Q: What does DFT-LDA give for half-Heusler magnesium silver antimonide?
A: The average volume per atom is 21.8 A^3/atom.
In the lab, MgAgSb (I-4c2) shows a volume of 22.27 Å³/atom (diffraction).

Task: estimate the HSE06 hybrid DFT result for RbNiAsF6 [P3, No. 143] (on the lattice of RbNiSbF6).
Answer: maximum site-projected spin moment 1.766 μ_B

Task: estimate the DFT (PBEsol) result for intermetallic TiCo4Pt [F-43m, No. 216].
Answer: stiffness matrix element C44 93.55 GPa, maximum site-projected spin moment 1.476 μ_B, Poisson's ratio (Hill) 0.328, longitudinal sound velocity vl (polycrystalline) 5.593 km s⁻¹, speed of sound (shear waves, polycrystal) 2.832 km s⁻¹ and Debye temperature (elastic) 413.7 K

Q: What does MS0 give for Sr2GeSe3 [P-3m1]?
A: The electron band mass is 0.29 m0.

Task: estimate the DFT (PBEsol) result for intermetallic LiNbRhTl [F-43m, No. 216].
Answer: average volume per atom 15.7 A^3/atom

Task: estimate the DFT (PBEsol) result for intermetallic Mg3Cu2In [P4/mmm, No. 123] (remark: without LO-TO splitting).
Answer: top zone-centre optical mode 265 cm-1

Task: estimate the DFT (PBEsol) result for Mg5S2Te3 [I-4m2] (+3.6% shear strain between [110] and [001]).
Answer: min. optical phonon freq. at Γ (imag. as negative) 39.08 cm-1, average high-frequency dielectric constant 5.270 and directionally averaged long-wavelength refractive index 2.296

Task: estimate the SevenNet-0 (machine-learned potential) result for intermetallic BaIn2 [Fd-3m, No. 227].
Answer: average volume per atom 33.2 A^3/atom

Q: What does SG4 give for intermetallic ZrCuGa2 [P4/mmm, No. 123] (at 1.5 GPa) (remark: without LO-TO splitting)?
A: The top zone-centre optical mode is 262 cm-1.

Q: What does DFT (PBEsol) give for intermetallic Ta3Ti2 [I4/mmm, No. 139]?
A: The average DOS within approximately ±0.2 eV of the Fermi level is 1.912 states/eV per atom, the Voigt–Reuss–Hill shear modulus is 29.40 GPa, the polycrystalline Young's modulus (Hill) is 83.14 GPa, the stiffness matrix element C11 is 185.5 GPa, the stiffness matrix element C12 is 143.2 GPa and the stiffness matrix element C13 is 150.6 GPa.

Q: What does r2SCAN meta-GGA give for the magnesium zinc oxide Mg2ZnO3 [Cmc21, No. 36]?
A: The average volume per atom is 11.8 A^3/atom.

Task: estimate the LAK result for InGaAl2N3As [Pm, No. 6] (remark: doubtful: it includes the strain energy of another functional's geometry).
Answer: heat of formation -0.42 eV per atom

Task: estimate the r2SCAN meta-GGA result for In2GaAl2P5 [I-4m2] (+1.5% shear strain between [110] and [001]).
Answer: total energy per atom referenced to zero strain 0.896 meV/atom and shear stress component 0.854 GPa

Q: What does r2SCAN meta-GGA give for Mg2Cd2Hg2Te3S3 [C2, No. 5]?
A: The speed of sound (shear waves, polycrystal) is 1.678 km s⁻¹ and the Debye temperature (elastic) is 182.2 K.

Task: estimate the HSE06 hybrid DFT result for the strontium copper bismuth sulfide SrCuBiS3 [Cmcm, No. 63].
Answer: calculated energy gap 2.32 eV

Q: What does WC give for La3ZnIn2 [P4/mmm] (+2.25% biaxial strain in the (001) plane) (remark: without LO-TO splitting)?
A: The top zone-centre optical mode is 122 cm-1.

Q: What does r2SCAN meta-GGA give for IrPdSi2 [Pmc21]?
A: The average volume per atom is 14.5 A^3/atom.

Q: What does r2SCAN meta-GGA give for Sn2PbSi5 [P-42m]?
A: The average volume per atom is 25.8 A^3/atom.

Q: What does DFT-LDA give for Rb2K3NaO2Te [Pmm2, No. 25] (remark: doubtful)?
A: The hole eff. mass (directional harmonic avg.) is 1.998 m0.

Task: estimate the r2SCAN meta-GGA result for Mg2PbS3 [P-3m1].
Answer: average volume per atom 20.4 A^3/atom

Task: estimate the DFT (PBEsol) result for Ta2RuV2N5 [P3m1].
Answer: average volume per atom 9.7 A^3/atom

Q: What does DFT (PBEsol) give for CuAg3Si2Se6 [P1, No. 1]?
A: The average volume per atom is 22.9 A^3/atom.

Task: estimate the rVV10 result for InSiS3 [C2/m].
Answer: D_calc 3.468 g/cm^3, mean nearest-neighbour (NN) spacing 2.234 Å, lattice parameter a 11.85 Å, lattice constant b 3.571 Å, c-axis length 10.88 Å and β (conventional cell) 96.17 deg

Task: estimate the r2SCAN meta-GGA result for intermetallic TaW3 [Immm, No. 71].
Answer: lattice parameter a 3.194 Å, lattice constant b 4.517 Å, c-axis length 9.051 Å, D_calc 18.63 g/cm^3 and mean nearest-neighbour (NN) spacing 2.750 Å